PBE gives trigonal AlInP2 [P3m1, No. 156] a directionally averaged hole effective mass (harmonic mean) of 0.290 m0.

LDA predicts that β-CSi (+2.4% uniaxial deformation along [110]) has a directionally averaged hole effective mass (harmonic mean) of 0.500 m0, a total energy per atom referenced to zero strain of 8.132 meV per atom and a uniaxial tensile stress (negative in compression) of 10.57 GPa. In the lab, unstrained CSi (3C, F-43m) shows a hole mass of 0.45 m_e.

r2SCAN gives antiperovskite Ca3NSb (-1% equibiaxial strain in (111)) a directionally averaged hole effective mass (harmonic mean) of 0.206 m0, a total energy per atom referenced to zero strain of 2.115 meV per atom and a mean in-plane stress σ∥ (positive = tensile) of -1.510 GPa.

r2SCAN gives tetragonal Ga2N4ScY [P4mm, No. 99] (fixed YScIn2N4 cell) a directionally averaged hole effective mass (harmonic mean) of 0.329 m0.

revPBE+D3(BJ) gives rhombohedral AlInN2 [R3m, No. 160] (+3% biaxial strain parallel to (0001), zero out-of-plane strain) a directionally averaged hole effective mass (harmonic mean) of 0.319 m0.

GFN1-xTB (tight binding) gives cubic C [Fd-3m, No. 227] (+0.8% uniaxial deformation along [001]) a directionally averaged hole effective mass (harmonic mean) of 0.425 m0, a total energy per atom referenced to zero strain of 1.066 meV per atom and a uniaxial tensile stress (negative in compression) of 7.690 GPa. In experiments on unstrained C (diamond, Fd-3m), the hole mass is 0.75 m_e (Hall effective mass).

PBE gives minrecordite C2CaO6Zn a directionally averaged hole effective mass (harmonic mean) of 2.366 m0.

PBEsol predicts that tetragonal GeS2 [I-42d, No. 122] has a directionally averaged hole effective mass (harmonic mean) of 0.566 m0.

PBE gives cooperite (PtS) (-2.25% [001] uniaxial strain, lateral dimensions fixed) (remark: doubtful) a directionally averaged hole effective mass (harmonic mean) of 0.400 m0.

optB88-vdW gives cubic AsB [F-43m, No. 216] (+1.6% biaxial strain parallel to (111), zero out-of-plane strain) a directionally averaged hole effective mass (harmonic mean) of 0.236 m0, a total energy per atom referenced to zero strain of 7.448 meV per atom and a mean in-plane stress σ∥ (positive = tensile) of 5.145 GPa.

PBEsol predicts that SeZn (at a pressure of 1.5 GPa) has a directionally averaged hole effective mass (harmonic mean) of 0.223 m0. In experiments on SeZn (zincblende, F-43m) at ambient pressure, the hole mass is 0.6 m_e (300 K).

PBE predicts that cubic ILi [Fm-3m, No. 225] (-1.5% equibiaxial strain in (001)) has a directionally averaged hole effective mass (harmonic mean) of 0.639 m0.

LDA predicts that tetragonal O8Rb3Ta [I-42m, No. 121] (remark: doubtful) has a directionally averaged hole effective mass (harmonic mean) of 3.576 m0.

vdW-DF-C09 predicts that rhombohedral BInPSb [R3m, No. 160] (+3% equibiaxial strain in (0001)) has a directionally averaged hole effective mass (harmonic mean) of 0.113 m0, a total energy per atom referenced to zero strain of 18.60 meV per atom and a mean in-plane stress σ∥ (positive = tensile) of 4.285 GPa.

PBEsol gives CaC2-type BaO2 (at a pressure of 5 GPa) a directionally averaged hole effective mass (harmonic mean) of 2.588 m0.

PBEsol predicts that 2H-AlP has a directionally averaged hole effective mass (harmonic mean) of 0.445 m0 and a highest Gamma-point phonon wavenumber of the calculated cell of 433.2 cm⁻¹.

PBE gives NaI [Fm-3m] a directionally averaged hole effective mass (harmonic mean) of 0.815 m0, a Hill shear modulus of 8.31 GPa, a Young's modulus (Voigt–Reuss–Hill average) of 21.06 GPa, an elastic stiffness c11 of 29.47 GPa, an elastic stiffness c12 of 7.87 GPa and an elastic stiffness c44 of 6.97 GPa. Experimentally, NaI (Fm-3m) has a shear modulus of 8.6 GPa (rock salt, single crystal, 295 K, Hill average of single-crystal constants, ultrasonic pulse), a Young's modulus of 22 GPa, a C11 of 30.3 GPa (295 K), a C12 of 9.12 GPa (single crystal, 300 K) and a C44 of 7.36 GPa (cubic, single crystal, 298 K).

MS2 gives cubic HI3Na4 [Pm-3m, No. 221] (remark: doubtful) a directionally averaged hole effective mass (harmonic mean) of 2.568 m0.

PBE predicts that InAl2N3 [I-4m2] has a directionally averaged hole effective mass (harmonic mean) of 0.509 m0.

vdW-DF-cx predicts that cubic F2Sr has a directionally averaged hole effective mass (harmonic mean) of 2.132 m0.

LDA predicts that tetragonal AlGa2N3 [I-4m2, No. 119] (fixed In2AlN3 cell) has a directionally averaged hole effective mass (harmonic mean) of 0.292 m0.

GLLB-SC gives antifluorite Li2Se [Fm-3m] (+1.5% biaxial strain in the (001) plane) a directionally averaged hole effective mass (harmonic mean) of 0.667 m0.

LAK gives tetragonal Al2PSb [P-4m2, No. 115] a directionally averaged hole effective mass (harmonic mean) of 0.267 m0.

AM05 predicts that rosiaite-type O6PbSb2 has a directionally averaged hole effective mass (harmonic mean) of 0.718 m0.

r2SCAN gives c-BN (+0.5% equibiaxial strain in (111)) a directionally averaged hole effective mass (harmonic mean) of 0.503 m0, a total energy per atom referenced to zero strain of 0.844 meV per atom and a mean in-plane stress σ∥ (positive = tensile) of 5.265 GPa.

PBEsol gives cubic BaCl8Sr3 [Pm-3m, No. 221] a directionally averaged hole effective mass (harmonic mean) of 1.044 m0, a Hill shear modulus of 14.10 GPa, a Young's modulus (Voigt–Reuss–Hill average) of 37.53 GPa, a highest Gamma-point phonon wavenumber of the calculated cell of 207.7 cm⁻¹, an energy of mixing ΔE_mix (reference states: SrCl2 and BaCl2, both in space group Fm-3m) of 5.461 meV per atom and a Voigt-Reuss-Hill Poisson ratio ν_VRH of 0.331.

PBEsol gives half-Heusler CoSbTi [F-43m, No. 216] (+2.4% biaxial strain parallel to (001), zero out-of-plane strain) a directionally averaged hole effective mass (harmonic mean) of 0.750 m0, a total energy per atom referenced to zero strain of 20.11 meV per atom and a mean in-plane stress σ∥ (positive = tensile) of 7.994 GPa. Experimentally, unstrained CoSbTi (half-Heusler C1b, F-43m) has a hole mass of 1.9 m_e (single crystal, heavy holes, ARPES).

r2SCAN predicts that rhombohedral HgMgSeTe [R3m, No. 160] has a directionally averaged hole effective mass (harmonic mean) of 0.174 m0.

PBE predicts that wurtzite SZn (at a pressure of 5 GPa) has a directionally averaged hole effective mass (harmonic mean) of 0.448 m0. Experimentally, SZn (P63mc) at ambient pressure has a hole mass of 1.4 m_e (along c, top).

optB86b-vdW predicts that rock-salt SeSr [Fm-3m, No. 225] (+1.5% uniaxial deformation along [001]) has a directionally averaged hole effective mass (harmonic mean) of 0.422 m0, a total energy per atom referenced to zero strain of 2.022 meV per atom and a uniaxial tensile stress (negative in compression) of 1.437 GPa.

PBE+D3(BJ) gives rock-salt BaTe [Fm-3m, No. 225] a directionally averaged hole effective mass (harmonic mean) of 0.386 m0.

r2SCAN+D3(BJ) predicts that CaBe2P2 [P-3m1] (on the lattice of CaBe2As2) has a directionally averaged hole effective mass (harmonic mean) of 0.292 m0.